Formula & Space group & Case & measured & Theory & Remark & Result \\
\hline
KI & - & 2D sheet, in the TlI lattice & - & LDA & - & EA 1.28 eV \\
tetragonal PbTi$_{2}$SnO$_{6}$ & P4mm & - & - & WC & - & calculated band-gap energy 0.82 eV \\
In2NAs & Pmn21 & - & - & MACE-MPA-0 (machine-learned potential) & - & V/N 21.7 Å^3/atom \\
rhombohedral YAlO$_{3}$ & R3m & - & - & HSE06 & - & calculated E$_{g}$^dir 5.279 eV \\
tetragonal HfTaGe$_{2}$ & P4/mmm & - & - & LDA & - & formation enthalpy -0.31 eV/atom \\
CsNbO3 & R3m & - & - & PBE & without LO-TO splitting & ω$_{max}$(Γ) 682 cm^-1 \\
rhombohedral RuNbN$_{2}$ & R-3m & in the CrNbN$_{2}$ lattice & - & r2SCAN & - & calculated band-gap energy 0.00 eV \\
trigonal MgBe$_{2}$N$_{2}$ & P-3m1 & - & volume 7.70 Å³/atom (diffraction) & CHGNet 0.3.0 (machine-learned potential) & - & V/N 7.7 Å^3/atom \\
tetragonal WGeSi & I4mm & +1.5% biaxial strain parallel to (001) & - & PBE & - & V/N 14.9 Å^3/atom \\
NaBiV4O12 & P-1 & at 5 GPa & - & r2SCAN & - & unit-cell parameter a 4.936 Å; cell parameter along the b axis 6.922 Å; c-axis lattice parameter 7.051 Å; D$_{calc}$ 4.967 g/cm3; nearest-neighbor distance averaged over all atoms 1.781 Å; ⟨d⟩ from the Na site to its 6 NNs 2.309 Å \\
monoclinic Ni$_{2}$Cl$_{3}$Br & C2/m & +3% biaxial strain parallel to (001) & - & rev-vdW-DF2 & - & unit-cell parameter a 12.46 Å; cell parameter along the b axis 7.204 Å; c-axis lattice parameter 6.019 Å; D$_{calc}$ 3.939 g/cm3; nearest-neighbor distance averaged over all atoms 2.437 Å; minimum distance from Ni to its nearest neighbors 2.416 Å \\
trigonal MgCdZn$_{2}$O$_{4}$ & P3m1 & +2% biaxial strain parallel to (11-20) & - & r²SCAN0 & - & calculated band-gap energy 2.93 eV \\